Pt5SSe8Te [P3m1] / rSCAN / density of states within about 0.4 eV of the Fermi level 0.248 states/eV per atom
Cd3Hg3S4Te2 [P3m1] / DFT (r2SCAN) / volume 29 Å³/atom
Ca2MgPt4Ge3 [P-4m2], -3% biaxial strain in (110), no Poisson relaxation / DFT (r2SCAN) / calculated band gap 0.0 eV
C7H11NO5 [P-1] / DFT (r2SCAN) / hole mass (harmonic mean over directions) 6.227 m_e
Fe4Si3Ge3 [C222] / DFT (r2SCAN) (remark: doubtful: the gap is so narrow that the bands may be inverted) / mean electron mass 2.54 m_e
La7YO12 [Pm], -0.8% biaxial strain in the (001) plane / hybrid DFT (HSE06) / volume 15 Å³/atom
Pt2Cu3Al2 [R3m] / EAM (force field) (remark: doubtful: it relaxed to a cell whose proportions differ from the given one's by over 8%) / elastic constant C44 33.70 GPa / Poisson's ratio (Hill average) 0.362 / longitudinal speed of sound in a polycrystal 4.100 km/s / transverse speed of sound in a polycrystal 1.907 km/s / elastic Debye temperature 267.0 K
hexagonal tungsten carbide [P-6m2], uniaxial [1-100] strain of +1.2% / r2SCAN+SOC / volume 10 Å³/atom; vs measured: unstrained WC (P-6m2): volume = 10.38 Å³/atom (diffraction)
ordered HfCuSn0.5Si0.5As [P-4m2] / DFT (r2SCAN) / energy of formation -0.5 eV/atom
CdZnO2 [I41/amd], at 2.5 GPa / DFT (r2SCAN) / change in volume -1.460 %
Li3MgO [Pm-3m] / hybrid DFT (HSE06) / Poisson's ratio (Hill average) 0.340 / longitudinal speed of sound in a polycrystal 6.194 km/s / transverse speed of sound in a polycrystal 3.051 km/s / elastic Debye temperature 425.6 K
silicon diselenide [Ibam], uniaxial [100] strain of +0.75% / rev-vdW-DF2 (remark: doubtful: it relaxed to a cell whose proportions differ from the given one's by over 8%) / hole mass (harmonic mean over directions) 1.227 m_e / energy relative to the unstrained cell 0.014 meV/atom / uniaxial stress, positive in tension 0.051 GPa
NbBi6O12 [R-3] / hybrid DFT (HSE06) (remark: doubtful: it includes the strain energy of another functional's geometry) / energy of formation -1.4 eV/atom
ordered Ca0.5Sr0.5InCl3 [R3] / DFT (r2SCAN) (remark: doubtful) / hole mass (harmonic mean over directions) 4.363 m_e
Co3Pd5 [P4/mmm] / PBEsol+SOC / density of states within about 0.2 eV of the Fermi level 1.045 states/eV per atom / largest spin moment on one atom 1.963 μB / largest orbital moment on one atom, in size 0.102 μB
ordered Pb3Cd2Se2Te0.5S2.5 [Pm], uniaxial [100] strain of -4.5% / SevenNet-0 (machine-learned potential) / energy relative to the unstrained cell 6.423 meV/atom / uniaxial stress, positive in tension -1.609 GPa
bismuth oxyfluoride [R-3m], P = 9 GPa / DFT (r2SCAN) / calculated smallest direct gap 3.647 eV; vs measured: BiOF (matlockite (PbFCl) type, P4/nmm) at ambient pressure: band gap = 3.6 eV
MnCo3 [P63/mmc] / hybrid DFT (HSE06) / energy of formation -0.1 eV/atom
CdCoC4N4Se4 [I-4] / TASK / net moment 0.2 μB/atom
Ir2Pd2CoNi3Si4 [Pmm2] / hybrid DFT (HSE06) / calculated band gap 0.0 eV
copper(I) selenide [Pn-3m] / WC / volume 23 Å³/atom; vs measured: Cu2Se (F-43m): volume = 16.60 Å³/atom (diffraction)
PbCa2NP [P4/mmm] / PBEsol+D3(BJ) / energy of formation -0.6 eV/atom
FeAu2In [Pmmm] / DFT (LDA) (remark: doubtful) / magnetocrystalline anisotropy (positive for an easy axis) 0.249 meV/atom
LaY3Co2In2 [Cm], (001)-plane biaxial strain: +2% / DFT (r2SCAN) / longest distance from La to its first shell of neighbours 2.505 Å / strain normal to the (001) plane -1.305 %
lithium orthoniobate [I-42m], constrained to the Li3VO4 lattice / WC (remark: doubtful) / hole mass (harmonic mean over directions) 2.570 m_e
ordered Pb3Ge2Se2Te0.5S2.5 [Pm] / PET-MAD-S 1.6 (machine-learned potential) / volume 27 Å³/atom
tetragonal pentamolybdenum trisilicide, P = 6 GPa / DFT (r2SCAN) / change in volume -2.210 %
BaMn2NP [Cmcm], at 2.5 GPa / mBEEF (remark: not the ground state) / calculated band gap 0.0 eV
Ag2AlBO4 [I-4] / AK13 (remark: doubtful) / hole mass (harmonic mean over directions) 3.338 m_e
Pb2SnZnS4 [Pm], P = 2 GPa / hybrid DFT (HSE06) / lattice constant a 6.988 Å / lattice constant b 3.754 Å / lattice constant c 8.417 Å / density 5.731 g/cm³ / mean distance to the nearest neighbour 2.489 Å / shortest distance from Pb to its first shell of neighbours 2.665 Å
Ni2CuIn2 [P-3m1], -1.5% biaxial strain in the (0001) plane / PBEsol+DMFT / largest lasting moment of a d shell in the paramagnet 0.063 μB / largest instantaneous moment of a d shell 0.955 μB / mass enhancement of the quasiparticles 1.246
ScFeO3 [P4mm] / rev-vdW-DF2 / onset of strong absorption (10 per μm) 1.557 eV / reflectance at 589 nm 22.95 % / refractive index at 589 nm 2.688 / extinction coefficient at 589 nm 0.593 / refractive index at 193 nm 1.880 / extinction coefficient at 193 nm 1.306